1. GaBr2I (P-1, #2): rVV10 lowest zone-center optical phonon frequency (negative if imaginary) 30.66 1/cm
2. InCdMoF6 (P312, #149): vdW-DF-cx lowest zone-center optical phonon frequency (negative if imaginary) 43.34 1/cm
3. Ni2Cu3 (C2/m, #12), on the lattice of Mo3Ni2: r2SCAN meta-GGA lowest zone-center optical phonon frequency (negative if imaginary) 33.97 1/cm
4. Ag2BiAsO6 (C2), +2.4% uniaxial strain along [100]: optPBE-vdW lowest zone-center optical phonon frequency (negative if imaginary) 61.68 1/cm
5. ordered CsO4I0.5Br0.5 (I-4m2, #119), +1.5% biaxial strain in the (001) plane: r²SCAN+D3(BJ)-ATM lowest zone-center optical phonon frequency (negative if imaginary) -43.67 1/cm, ⟨ε∞⟩ 2.457, mean long-wavelength refractive index 1.567, optical birefringence (extraordinary minus ordinary) -0.002
6. CsRbAg2S2 (P4mm): HSE06 hybrid DFT lowest zone-center optical phonon frequency (negative if imaginary) 50.48 1/cm
7. BiLaRb2Te4 (P2/m, #10), on the lattice of Cs2LaBiTe4: r2SCAN meta-GGA lowest zone-center optical phonon frequency (negative if imaginary) 27.08 1/cm, ⟨ε∞⟩ 6.992, mean long-wavelength refractive index 2.644
8. tetragonal TiBaO3, -0.8% biaxial strain in the (110) plane: DFT (PBEsol) lowest zone-center optical phonon frequency (negative if imaginary) -108.1 1/cm, ⟨ε∞⟩ 6.301, mean long-wavelength refractive index 2.510; vs experiment: unstrained TiBaO3 (P4mm): refractive index = 2.4 (average); unstrained TiBaO3 (tetragonal perovskite, P4mm): electronic permittivity = 5.3 (single crystal, ellipsometry)